| Compound | Space group | System | Functional | Remark | Result | experiment |
|---|---|---|---|---|---|---|
| ZrPt2 | Immm | - | AM05 | - | density of states within about 0.2 eV of the Fermi energy 0.585 states/eV per atom; ⟨v_F⟩ 3.806 10⁵ m/s | - |
| Y₄Li₄Se₃STe₄ | Pm | - | GGA-PBEsol | without LO-TO splitting | top zone-centre optical mode 331 cm-1 | - |
| V2MoSi5C8 | R3m | - | PET-OMAD-S (machine-learned potential) | without LO-TO splitting | top zone-centre optical mode 838 cm-1 | - |
| Sc₅CuSe₆S₂ | R3m | - | HSE | - | theoretical lowest direct bandgap 1.995 eV | - |
| CsNa₂TaSe₃O | Cm | at 3 gigapascals | AM05 | - | theoretical lowest direct bandgap 2.699 eV | - |
| Ca₂ScPd₄Ge₃ | P4̄m2 | - | GGA-PBEsol | - | theoretical band gap 0.00 eV | - |
| SiP₂O₇ | P6₃/m | (0001) plane strained biaxially by +1% | GGA-PBEsol | - | V/N 11.9 A^3/atom | unstrained SiP2O7 (P21/c): volume 10.88 Å³/atom (diffraction) |
| LaCrO3 | R-3c | +3% biaxial strain in the (10-10) plane | mBJ | doubtful | electron effective mass 1.18 m_e | - |
| PbGe₅Se₈ | C2/m | fixed Sn₅PbSe₈ cell | r2SCAN+rVV10 | - | density of states within about 0.4 eV of the Fermi energy 0.438 states/eV per atom | - |
| L12 Fe3Ga | Pm-3m | -2.25% uniaxial strain along [111] | WC | - | m_L (most magnetic element) 0.074 Bohr magnetons; strain-induced change in total energy 6.743 meV atom⁻¹; σ_uniaxial (tensile > 0) -7.499 GPa | - |
| CrPd₄Au₃ | I4/mmm | - | DFT-LDA | - | density of states within about 0.2 eV of the Fermi energy 0.768 states/eV per atom; near-E_F spin polarization 59.66 %; largest on-site spin moment 2.841 Bohr magnetons | - |
| C₄Cl₄S₃ | P1̄ | (001) plane strained biaxially by -1.5% | MACE-MPA-0+D3(BJ) (machine-learned potential) | doubtful: it relaxed to a cell whose proportions differ from the given one's by over 8% | strain-induced change in total energy 0.065 meV atom⁻¹; mean in-plane stress σ_∥ (positive = tensile) -0.168 GPa | - |
| Rb2TlCl5 | I4mm | on the lattice of Cs2TlCl5 | TM | - | median optical transition energy 8.286 eV | - |
| KFeO₆Cl | P312 | at 5 gigapascals | GGA-PBEsol | - | magnetic moment per atom 0.22 μ_B/atom | - |
| Sc₂MnC₂ | C2/m | - | WC | - | theoretical band gap 0.00 eV | - |
| Cd₃NbAu₄ | P4/mmm | - | HSE | - | theoretical band gap 0.00 eV | - |